Calculated properties

BaIrO2 [Cmcm], -1% biaxial strain in the (010) plane / hybrid DFT (HSE06) / V/N: 16.9 Å^3/atom
RuPd2NiSi4 [Pm], -0.5% uniaxial strain along [010] / PET-MAD-S 1.6 (machine-learned potential) / V/N: 13.6 Å^3/atom
Nb2MoAl7Co [Cm, #8] / DFT (PBEsol) / V/N: 15.0 Å^3/atom
CoPt12Li3 [P4/mmm, #123] / MACE-MPA-0 (machine-learned potential) / V/N: 14.5 Å^3/atom
Cs2CaZn2S4 [C2/m], +1% uniaxial strain along [010] / DFT (PBEsol) / V/N: 25.7 Å^3/atom
SiSe2 [I4/mcm] / r2SCAN+D3(BJ) / V/N: 30.1 Å^3/atom; vs experimental value: SiSe2 (Ibam): volume 28.25 Å³/atom (diffraction)
platinum silicide (PtSi) [C2/m, #12] / DFT (r2SCAN) / V/N: 15.8 Å^3/atom; vs experimental value: PtSi (Pnma): volume 14.79 Å³/atom (diffraction)
W2Zr2Se3Te5 [P3m1, #156] / rev-vdW-DF2 / V/N: 25.8 Å^3/atom
Ti3Cr2C2N3 [R3m, #160] / MACE-MPA-0 (machine-learned potential) / V/N: 9.3 Å^3/atom
lead monoxide (PbO) [Fm-3m, #225] / vdW-DF2 / V/N: 19.9 Å^3/atom; vs experimental value: PbO (P4/nmm): volume 19.64 Å³/atom (2 K, diffraction)
NS2 [P42nm, #102], at 8 GPa / r2SCAN+D3(BJ) / V/N: 15.2 Å^3/atom
Y8P4TeSe3 [Imm2, #44], at 0.5 GPa / PET-OMat-S (machine-learned potential) / V/N: 24.1 Å^3/atom